Calculated properties

formula, space group, case, theory, average volume per atom [Å³/atom], lab value
Co2Ag2In3Sb3, P3m1, pressure: 2 GPa, OFR2, 20.3, -
AlGa6P6As, R3m, -, SevenNet-0+D3(BJ) (machine-learned potential), 20.5, -
half-Heusler PtTiGe, F-43m, biaxially strained by +1.2% in the (110) plane, PET-OMat-S (machine-learned potential), 18.1, -
HfZr3Mo2Si4, Amm2, -, DFT-PBEsol, 16.6, -
AgCo, R-3m, -, MACE-MPA-0 (machine-learned potential), 14.6, -
Al2AgLiSe4, I-42m, -, DFT-PBEsol, 23.3, -
Cu2Ni3Ag, P-3m1, -, PET-OMat-S (machine-learned potential), 12.2, -
C16H6S6, C2/c, at 0.5 GPa, r²SCAN+D3(BJ), 12.1, "C16H6S6 (C2/c) at ambient pressure: volume = 12.73 Å³/atom (160 K, diffraction)"
Ti2MoC, Cmcm, -, PET-OMat-S (machine-learned potential), 13.2, -
Mo5Cr4Nb, P4/mmm, -, DFT-PBEsol, 13.9, -
Sn2Ba3O7, Cmmm, -, rigid-ion Morse (force field), 15.0, -
Bi2Sb4SeTe8, Cm, biaxially strained by +2.4% in the (001) plane, MACE-MPA-0+D3(BJ) (machine-learned potential), 32.2, -
AgRu, Pm-3m, -, DFT-PBEsol, 14.9, -
OsCrNb4B4, P4/m, -, PET-OMat-S (machine-learned potential), 11.8, -
MgSiS3, C2/c, -, DFT-r2SCAN, 19.9, -
divanadium pentasulfide, P21/m, uniaxially strained by +1% along [010], r²SCAN+D3(BJ), 20.1, -
In9AgNi5, P31m, biaxially strained by +1% in the (0001) plane, DFT-r2SCAN, 18.5, -
LuCuO2, P63/mmc, -, WC, 14.4, -
Sr2HgAsSb, Cmc21, -, DFT-PBEsol, 30.2, -
CAsF5N2OSe2, P21/c, -, HSE06+D3, 15.5, -
InPd3, Pm-3m, biaxially strained by +2.4% in the (110) plane, DFT-PBEsol, 16.1, -
NiPd2Fe3, Imma, biaxially strained by +0.8% in the (001) plane, PET-OMat-S (machine-learned potential), 13.0, -
SiC2N4, Pn-3m, biaxially strained by +1% in the (001) plane, PBEsol+D3(BJ), 21.1, -
ruthenium(VIII) oxide, C2/c, pressure: 1.5 GPa, MACE-MPA-0+D3(BJ) (machine-learned potential), 14.7, -
C7H3F2N, P21/m, at 3 GPa, PET-OMat-S+D3(BJ) (machine-learned potential), 10.0, "C7H3F2N (P21/m) at ambient pressure: volume = 11.80 Å³/atom (172 K, diffraction)"
MgCu2SiSSe3, Cm, -, DFT-PBEsol, 20.8, -
8H-zinc(II) sulfide, -, input structure in space group P63mc, PET-OMAD-S (machine-learned potential), 19.2, "volume = 19.71 Å³/atom (8-layer polytype, diffraction)"
CuAg, P4/mmm, -, DFT-PBEsol, 14.1, -
CH8N4O4S, P-1, -, PET-OMat-S+D3(BJ) (machine-learned potential), 9.0, -
Cd2ZnSSe2, Cmc21, +1.2% uniaxial strain along [100], Stillinger-Weber (force field), 25.1, -
CuSbAs, P213, pressure: 1 GPa, DFT-PBEsol, 18.9, -
InZnY2, P4/mmm, -, DFT-PBEsol, 23.5, -